Crystal, Space group, Case, Theory, Remark, Result, experimental value
GaAl3B2As6, Cm, -0.5% biaxial strain in the (001) plane, PBE, -, lattice constant a 14.29 Å; lattice constant b 3.775 Å; lattice constant c 9.197 Å; density 4.309 g/cm³; mean distance to the nearest neighbour 2.256 Å; shortest distance from Al to its first shell of neighbours 2.408 Å, -
DyLaNi2C4, Amm2, -1.2% biaxial strain in the (001) plane, SevenNet-l3i5 (machine-learned potential), -, "energy relative to the unstrained cell 2.494 meV/atom; mean in-plane stress, positive in tension -2.574 GPa", -
ordered In0.5Ga0.5Sb, "P3m1, no. 156", -, r2SCAN+D3(BJ), -, lowest optical phonon at the zone centre (negative if imaginary) 29.21 cm⁻¹, -
IrRhCo2, "Cm, no. 8", +1% uniaxial strain along [010], TPSS, -, density of states within about 0.2 eV of the Fermi level 1.419 states/eV per atom; mean Fermi velocity 2.992 10⁵ m/s; spin polarisation near the Fermi level -6.12 %; largest spin moment on one atom 1.381 μB, -
MoSiC2, P3m1, +1% biaxial strain in the (10-10) plane, WC, "doubtful: the average over energy may be far from the value at the Fermi level itself, and can even change the other way", density of states within about 0.2 eV of the Fermi level 0.316 states/eV per atom, -
HgMnSSe, "Cm, no. 8", +3% biaxial strain in the (001) plane, PBEsol, -, lattice constant a 7.200 Å; lattice constant b 4.254 Å; lattice constant c 6.560 Å; density 6.059 g/cm³; mean distance to the nearest neighbour 2.442 Å; shortest distance from Mn to its first shell of neighbours 2.348 Å, -
ordered TaS0.5Se1.5, "Cm, no. 8", -, TPSS, -, theoretical band gap 0.0 eV, -
LaScAl2O6, P-3m1, -0.5% biaxial strain in the (10-10) plane, r2SCAN, -, mean electron mass 2.28 m_e, -
Au6AsPO8, "P23, no. 195", on the lattice of Ag6AsPO8, vdW-DF, doubtful, density of states within about 0.4 eV of the Fermi level 0.278 states/eV per atom, -
ThCo5, P6/mmm, -, PET-OMat-S (machine-learned potential), -, energy of formation -0.1 eV/atom, "formation enthalpy -102 kJ/mol (give or take 0.024, by direct synthesis calorimetry)"
hafnium monosilicide, "Fm-3m, no. 225", -, r2SCAN, doubtful: it includes the strain energy of another functional's geometry, energy of formation -0.6 eV/atom, "HfSi (Pnma): formation enthalpy -142 kJ/mol, or -0.737 eV/atom (298 K)"
cubic strontium hafnate, -, -, rev-vdW-DF2, -, lowest optical phonon at the zone centre (negative if imaginary) 58.71 cm⁻¹, -
γ-Zn3P2O8, "P21/c, no. 14", +2% uniaxial strain along [010], PET-OMAD-S (machine-learned potential), -, "energy relative to the unstrained cell 0.729 meV/atom; uniaxial stress, positive in tension 0.950 GPa", -
SiGe, Imm2, -, r2SCAN, -, theoretical smallest direct gap 0.650 eV, -
CdIn, "P-6m2, no. 187", -, PBE, -, density of states at the Fermi level 0.484 states/eV per atom; mean Fermi velocity 12.27 10⁵ m/s; energy relative to the Cmmm structure 14.12 meV/atom, -
BaPb2Sn3O9, "P4/mmm, no. 123", +4.5% uniaxial strain along [110], PBEsol, doubtful, hole mass (harmonic mean over directions) 1.387 m_e, -